Formula	Symmetry	Case	measured	Functional	Cell volume per atom [A^3/atom]
BInN₂	P4̄m2, tetragonal	at 1.5 GPa	-	GGA-PBEsol	9.9
MAX-phase InNZr₂	-	+0.75% biaxial strain in the (0001) plane	-	HSE	17.5
ordered NaIn₀.₅Al₀.₅Se₁.₅S₀.₅	P1, triclinic	-	-	GGA-PBEsol	26.8
MgPd₂Sb	Immm, orthorhombic	-	-	optB86b-vdW	17.2
Co2Al3	I4/mmm	-	-	GGA-PBEsol	12.1
Al₃ReRh₂	P4/mmm, tetragonal	-	-	GGA-PBEsol	13.4
KLa₂NbO₆	C2/m, monoclinic	+1.5% biaxial strain in the (010) plane	-	PET-OMat-S (machine-learned potential)	16.5
ordered Na₀.₅Li₁.₅BeS₂	Cm, monoclinic	-	-	optPBE-vdW	15.9
InRh₃Zn₂	P4/mmm, tetragonal	-	-	r²SCAN+D3(BJ)	14.1
scheelite-type O₄VY	I4₁/a, tetragonal	-	O4VY (I41/amd): volume 13.28 Å³/atom (diffraction)	OFR2	11.6
MgPtScZn	P4mm, tetragonal	-	-	r²SCAN	17.4
ZrP2	P6/mmm	-	ZrP2 (Pnma): volume 16.69 Å³/atom (diffraction)	GGA-PBEsol	15.9
BiInTe₂	R3̄m, rhombohedral	-	-	HSE12	33.7
O₄Ru	I4̄2m, tetragonal	at 1.5 GPa	-	rVV10	14.1
AlN₃ScY	P3m1, trigonal	-0.8% uniaxial strain along [1-100]	-	r²SCAN	11.4
Cu₂Se₃Si	Imm2, orthorhombic	-	-	DFT-LDA	20.4